Calculated properties

Q: What does r2SCAN meta-GGA give for orthorhombic SrMg(TeO3)2 (space group Pnma, orthorhombic)?
A: The bulk modulus is 32 GPa.

Q: What does HSE06 hybrid DFT give for hexagonal La2O3 (space group P-3m1)?
A: The calculated band-gap energy is 5.3 eV.
When it is measured, the band gap is 6.0 eV.

Task: estimate the r2SCAN meta-GGA result for hexagonal Sc-Cd compound ScCd2 (space group P6222, hexagonal).
Answer: formation energy from the elements -0.1 eV per atom

Task: estimate the r2SCAN meta-GGA result for rhombohedral CaY4ReIr2AlH24 (space group R3m, rhombohedral).
Answer: shear modulus μ 34 GPa and Young's modulus of elasticity 86 GPa

Task: estimate the r2SCAN meta-GGA result for a (11-23) slab of rhombohedral W3C (tritungsten carbide) (space group R-3c, rhombohedral).
Answer: surface energy per unit area 3.0 J/m^2

Task: estimate the AMSET without the carriers' screening of phonons (r²SCAN's bands fitted to HSE06's, with spin-orbit coupling) result for CdZnSb2 (space group P21/c).
Answer: POP share of the total hole scattering rate at 600 K (pure crystal) 95 %, p-type power factor anisotropy at 600 K (AMSET, best-axis peak over worst-axis value at the same doping) 2.1, p-type PF_max (AMSET, best axis, 600 K) 39.0 μW/(cm K²), AMSET-predicted p-type electrical conductivity at a carrier density of 10¹⁹ cm⁻³ and T = 600 K 231 S/cm and hole mobility at p = 10¹⁹ cm⁻³ and 600 K (AMSET) 144 cm²/Vs

Q: What does r2SCAN meta-GGA give for the (40-41) surface of ZrTi3 (space group P6/mmm)?
A: The surface energy per unit area is 1.9 J/m^2.

Task: estimate the r²SCAN+U result for orthorhombic cesium manganese tin oxide Cs2MnSnO4 (space group Pca21, orthorhombic).
Answer: site magnetic moment (max.) 4.03 Bohr magnetons, net magnetization 0.00 T and E(lowest non-FM order) − E(FM) -3 meV per magnetic atom

Q: What does r²SCAN's bands fitted to HSE06's (with spin-orbit coupling) give for Y2Sc2Te3Se2S2 (space group P2/m)?
A: The E_CBM − E_VBM of the bands used (HSE06+SOC) is 0.47 eV.

Q: What does Ziman's formula (on r²SCAN's electron-phonon coupling, with PBEsol's spin-orbit correction) give for B2 Mg0.5Hg0.5 (spin-orbit: if heavy)?
A: The temperature coefficient of the phonon-limited resistivity at 300 K (r2SCAN, with any spin-orbit correction) is 0.341 % per K.

Q: What does DFT (PBEsol) give for CoBeB3 (space group Pmn21)?
A: The formation energy from the elements is -0.1 eV per atom.

Task: estimate the HSE06 hybrid DFT result for fischesserite Ag3AuSe2.
Answer: calculated band-gap energy 0.8 eV
Experimentally, it has a band gap of 0.9 eV (powder, diffuse reflectance).

Task: estimate the r²SCAN+rVV10 result for a tetragonal bismuth indium telluride BiIn2Te4(130) slab (space group I4/m, tetragonal) (remark: may be polar).
Answer: surface energy per unit area 0.4 J/m^2

Q: What does r2SCAN meta-GGA give for tetragonal gold indium gallium telluride Au2InGaTe4 (space group I-4, tetragonal)?
A: The magnetic moment per atom is 0.0 μ_B/atom.

Task: estimate the HSE06 hybrid DFT result for rhombohedral GeP (germanium monophosphide) (space group R3m, rhombohedral).
Answer: valence-band Nv*K* at the HSE06 level 2.6, HSE06 hole effective mass along the lightest direction 0.13 mₑ, largest eigenvalue of the HSE06 hole effective mass tensor 1.35 mₑ, minimum vertical separation between the two highest valence bands near the VBM (HSE06) 1.24 eV, assured p-type complexity factor at the HSE06 level 2.6 and assured DOS mass md* for holes from HSE06 0.62 mₑ

Q: What does r²SCAN+rVV10 give for BeCl2 (space group P42/nmc)?
A: The mass density is 2.29 g/cm^3, the E_compound − E_competing phases is 27 meV/atom and the cohesive energy is 3.85 eV per atom.
In experiments on BeCl2 (phase not stated), the cohesive energy is 1058.1 kJ/mol (298 K, standard enthalpy of atomisation). In experiments on BeCl2 (α), the density is 1.9 g/cm³.